{"compound": "Ga2NAs", "space_group": "P3m1", "method": "r²SCAN+rVV10", "D(E) averaged from about 0.2 eV below to about 0.2 eV above E_F [states/eV per atom]": 0.122}
{"compound": "cubic boron arsenide(110) surface", "space_group": "F-43m", "system": "thickness t = 20.4 Å", "method": "HSE06@PBE", "computed VBM–CBM gap [eV]": 1.07, "observed": "BAs (cubic, F-43m): band gap = 2.1 eV (single crystal, (110) face, approximate, interior of cleaved surface, p-type, possible tip-induced band bending, scanning tunnelling spectroscopy)"}
{"compound": "Ga3AsSb2", "space_group": "Imm2", "system": "(010) surface, 19.3 Å film", "method": "DFT (LDA)", "EA [eV]": 4.68}
{"compound": "ordered W0.5Mo0.5(100) surface", "space_group": "Cmmm", "system": "thickness t = 4.7 Å", "method": "DFT (PBE)", "computed VBM–CBM gap [eV]": 0.00}
{"compound": "LuY3O6", "space_group": "R3", "method": "DFT (PBE)", "remark": "doubtful: it includes the strain energy of another functional's geometry", "formation energy [eV/atom]": -3.52}
{"compound": "palladium selenite", "space_group": "P21/m", "system": "freestanding sheet, layer count 1", "method": "optB88-vdW", "EA [eV]": 4.30}
{"compound": "LiMgPdSn-type AlCoFeV(110) surface", "system": "thickness t = 4.0 Å", "method": "DFT (PBEsol)", "magnetic moment per atom [μ_B/atom]": 0.00}
{"compound": "Ti3S4", "space_group": "P63/m", "system": "(0001) surface, 8.4 Å film", "method": "PET-MAD-S 1.6 (machine-learned potential)", "E_surf [J/m^2]": 0.99}
{"compound": "silicon", "system": "neutral oxygen interstitial (O_i), relative to the pure elements, supercell of 32 atoms", "method": "DFT (PBEsol)", "formation energy E_f [eV]": -2.57}
{"compound": "bismuth monoiodide", "space_group": "P-1", "system": "bromine-on-iodine substitution (Br_I) (site 4 of 4), substituted fraction x = 1/16", "method": "HSE06@PBE", "computed widest DOS gap near the Fermi level E_F [eV]": 0.874, "computed E_LUMO − E_HOMO [eV]": 0.874, "observed": "undoped BiI (C2/m): band gap = 0.09 eV (ARPES)"}
{"compound": "Nb3ZrPb2Ba2O12", "space_group": "I4mm", "method": "DFT (PBEsol)", "D(E) averaged from about 0.4 eV below to about 0.4 eV above E_F [states/eV per atom]": 0.284, "mixing energy relative to BaPbNb2O6 and BaPbZr2O6 in the P4/mmm structure [meV per atom]": 10.77}
{"compound": "Ba2PdO3", "space_group": "Immm", "method": "DFT (LDA)", "D(E) averaged from about 0.4 eV below to about 0.4 eV above E_F [states/eV per atom]": 0.234}
{"compound": "zinc blende magnesium selenide(110) surface", "system": "thickness t = 16.8 Å", "method": "DFT (LDA)", "EA [eV]": 3.86}
{"compound": "TaSiC2", "space_group": "P63mc", "method": "DFT (PBE)", "D(E) averaged from about 0.2 eV below to about 0.2 eV above E_F [states/eV per atom]": 0.344, "VRH shear modulus G [GPa]": 102.5, "polycrystalline Young's modulus (Hill) [GPa]": 262.1, "stiffness matrix element C11 [GPa]": 381.6, "stiffness matrix element C12 [GPa]": 111.1, "stiffness matrix element C13 [GPa]": 113.7}
{"compound": "tungsten trisulfide", "space_group": "P4/ncc", "system": "freestanding sheet, layer count 2", "method": "r²SCAN+D3(BJ)", "energy of cleavage [J/m^2]": 0.37}
{"compound": "AlFe2Mn", "space_group": "Immm", "system": "platinum-on-iron substitution (Pt_Fe), +0.75% equibiaxial strain in (100) ∥ cubic {110}, replacing 1 in every 16", "method": "DFT (PBEsol)", "a-axis length [Å]": 3.983, "b-axis lattice constant [Å]": 3.990, "c-axis lattice parameter [Å]": 5.628, "mean distance between the dopant and its 8 nearest neighbours [Å]": 2.516, "relative change in mean atomic volume [%]": 0.977}
{"compound": "zinc-blende AlP", "space_group": "F-43m", "system": "(110) surface, 11.7 Å film", "method": "PW91", "remark": "doubtful: it includes the strain energy of another functional's geometry", "E_surf [J/m^2]": 0.94}
{"compound": "HfTi2CN2", "space_group": "I4/mmm", "method": "DFT (r2SCAN)", "D(E) averaged from about 0.4 eV below to about 0.4 eV above E_F [states/eV per atom]": 0.362}
{"compound": "Zn2SSe", "space_group": "R3m", "system": "In substituting for Zn (next to 3 S and 1 Se), 1 in 14", "method": "DFT (r2SCAN)", "remark": "doubtful", "total spin moment per cell [μ_B]": 0.926}
{"compound": "Fe5Ni", "space_group": "Cmmm", "system": "(010) surface, 18.1 Å film", "method": "MEAM (force field)", "E_surf [J/m^2]": 2.32}
{"compound": "ordered Mo0.5W0.5S2", "space_group": "P-6m2", "system": "phosphorus-on-sulfur substitution (P_S) (next to 3 Mo), doped at 1 in 16, biaxially strained by -1% in the (0001) plane", "method": "GFN1-xTB (tight binding)", "computed widest DOS gap near the Fermi level E_F [eV]": 1.109, "computed E_LUMO − E_HOMO [eV]": 0.000, "observed": "undoped Mo0.5W0.5S2 (alloy, P63/mmc): band gap = 1.4 eV (photoluminescence at ambient conditions)"}
{"compound": "NiPtFe", "space_group": "Cm", "system": "neutral nickel-site vacancy (V_Ni) (next to 3 Fe, 3 Ni and 6 Pt), relative to the pure elements, supercell of 36 atoms", "method": "DFT (r2SCAN)", "remark": "doubtful: it includes the strain energy of another functional's geometry", "formation energy E_f [eV]": 1.44}
{"compound": "SnSiO4", "space_group": "P-421m", "system": "(100) surface, 9.1 Å film", "method": "DFT (r2SCAN)", "EA [eV]": 5.40}
{"compound": "hcp Tc", "space_group": "P63/mmc", "system": "(10-10) surface, 9.4 Å film", "method": "DFT (PBEsol)", "vacuum work function [eV]": 4.57, "observed": "Tc (P63/mmc): work function = 4.88 eV (polycrystal)"}